crystal  space group  functional  volume [Å³ per atom]  lab value
SnMo6S8  R-3, rhombohedral  r2SCAN meta-GGA  18.9  volume 18.39 Å³/atom (diffraction)
Sr2Ag7Ga  P-4m2, tetragonal  r2SCAN meta-GGA  23.0  -
Y3Cu3Sb4  I-43d  r2SCAN meta-GGA  21.9  -
CsZn2InCl6  C2/c  r2SCAN+rVV10  28.5  -
ScVAs  Pnma, orthorhombic  r2SCAN meta-GGA  16.6  -
WPd4Ag  Pmmm  r2SCAN meta-GGA  15.2  -
PuTaO4  P2/c, monoclinic  r2SCAN meta-GGA  13.2  -
Sc2HfNi4Ge4  Immm, orthorhombic  r2SCAN meta-GGA  14.8  -
Ta2TeSe3  P-6m2, hexagonal  r2SCAN+rVV10  23.6  -
Ba2Zn2AsPO  Cm, monoclinic  r2SCAN meta-GGA  22.1  -
C5H3CuN5O2  C2/c, monoclinic  r2SCAN+rVV10  10.9  volume 11.64 Å³/atom (293 K, diffraction)
Ca3Ir2Zn9  Immm, orthorhombic  r2SCAN meta-GGA  17.8  -
SrCeO2I  Cmcm, orthorhombic  r2SCAN+U  24.3  -
MoCr4Ru  F-43m, cubic  r2SCAN meta-GGA  12.5  -
FrK2F3  P-3m1  r2SCAN meta-GGA  22.0  -
CsPb3Br7  C2/m, monoclinic  r2SCAN+rVV10  34.1  -
YRhSn2  Cmcm  r2SCAN meta-GGA  21.8  -
La6MgRu2  C2/m, monoclinic  r2SCAN meta-GGA  29.6  -
Zr2Co2Au  P4/mbm, tetragonal  r2SCAN meta-GGA  16.4  -
SrPtAu  Imma  r2SCAN meta-GGA  21.1  -
K2Cu2Cl7  P-1  r2SCAN+rVV10  23.8  -
Cs4Au2BiAs  Amm2, orthorhombic  r2SCAN+rVV10  38.9  -
Ca3InSb3  Pnma, orthorhombic  r2SCAN+rVV10  30.5  -
Ca2CoSn2  C2/m, monoclinic  r2SCAN meta-GGA  25.4  -
BaS3  Aea2  r2SCAN+rVV10  27.8  BaS3 (P21212): volume 24.16 Å³/atom (diffraction)
Ba2Rh2Sb  C2/c  r2SCAN+rVV10  25.9  -
Pt2ZrIn  Pmmn, orthorhombic  r2SCAN meta-GGA  17.9  -
CsSnIBr2  P4/mmm, tetragonal  r2SCAN+rVV10  41.2  -
YCuZnAl  F-43m, cubic  r2SCAN meta-GGA  17.2  -
FeNp2N3  Immm, orthorhombic  r2SCAN meta-GGA  12.9  -
LiCdInF6  P42nm, tetragonal  r2SCAN meta-GGA  13.2  -
Li2Pd3O4  Immm, orthorhombic  r2SCAN meta-GGA  11.1  -